Simulation summary

orthorhombic Sc2AgZn intermetallic in Pmma by r²SCAN => C44 56.2 GPa, C55 27.3 GPa, C66 59.8 GPa
BaSrRu2Ge2 in P4mm by r²SCAN => unscreened Drude plasma frequency ħω_p 1.43 eV, lowest bulk plasmon energy 11.75 eV, fraction of incident sunlight absorbed by an opaque specimen 53 %, visible transmittance T_vis at a film thickness of 10 nm 37 %, energy width ΔE of the hyperbolic window 0.00 eV, average imaginary part of the interband relative permittivity (800–2500 nm) 25
monoclinic Li2Cu2TeO6 in C2/m by r2SCAN+U => mean atomic volume 11 Å³/atom
cubic cesium rubidium yttrium fluoride Cs2RbYF6 in Fm-3m by r²SCAN => Pugh's ratio B/G 2.71, speed of sound (longitudinal) 3.42 km s⁻¹, transverse acoustic velocity 1.70 km s⁻¹, average sound velocity 1.91 km s⁻¹, Debye temperature θ_D 201 K, κ_ph,min 0.48 W/m-K
orthorhombic Ag8GeTe6 in Pmn21 by r2SCAN+rVV10 => formation energy relative to the convex hull 7 meV/atom, cohesive energy 3.03 eV/atom, calculated density 7.27 g/cm3, ΔE_f with SOC -0.061 eV/atom [experiment: Ag8GeTe6 (F-43m): density = 7.31 g/cm³ (theoretical density from X-ray cell), formation enthalpy = -217.5 kJ/mol (EMF with solid Ag+ electrolyte)]
monoclinic thallium cadmium indium chloride TlCd2InCl6 in C2/c by r2SCAN+rVV10 => VBM-referenced center of mass of the occupied In 5s partial DOS -1.92 eV, n(In 5p) per atom summed over filled states 0.9, n(Cl 3p) per atom summed over filled states 5.6, VBM-referenced center of mass of the occupied Cl 3p partial DOS -2.62 eV
Li2MnSnS4 in Pc by r²SCAN => n(Mn 3d) per atom summed over filled states 5.3, VBM-referenced center of mass of the occupied Mn 3d partial DOS -2.11 eV, n(Sn 5s) per atom summed over filled states 1.2, VBM-referenced center of mass of the occupied Sn 5s partial DOS -8.24 eV, n(Sn 5p) per atom summed over filled states 2.0, n(S 3p) per atom summed over filled states 5.0
monoclinic NaCaAlSi2O7 in P21 by HSE => theoretical band gap 6.5 eV
weberite Na2CuFeF7 in C2/c by r2SCAN+U => shortest Cu–F bond length 1.88 Å, shortest Fe–F bond length 1.93 Å, shortest Na–F bond length 2.14 Å
tetragonal La5Ag2Bi intermetallic in I4/mcm by r²SCAN => zz component of the Ag electric-field-gradient tensor in its principal axis system -3.62 ×10²¹ V/m², Ag quadrupolar asymmetry parameter η_Q 0.74, zz component of the Bi electric-field-gradient tensor in its principal axis system -20.2 ×10²¹ V/m², Bi quadrupolar asymmetry parameter η_Q 0.00, modulus of the bismuth nuclear quadrupole coupling e²Qq/h 206 MHz, highest pure quadrupole resonance frequency of bismuth 34.3 MHz
RbNaTiO3 in C2/c by r²SCAN => pressure derivative of the band gap 7.0 meV/GPa, theoretical ∂E_g/∂(ln V) -0.45 eV, theoretical change in the smallest direct energy gap per unit volumetric strain -0.64 eV, bulk modulus under hydrostatic loading 64.6 GPa
Ni2MnO2(BO3) in Pbam by r2SCAN+U => mean Bader basin volume V_Bader of Ni 8.6 Å3, mean Bader basin volume V_Bader of Mn 7.8 Å3, mean Bader basin volume V_Bader of B 1.5 Å3, mean Bader basin volume V_Bader of O 11.6 Å3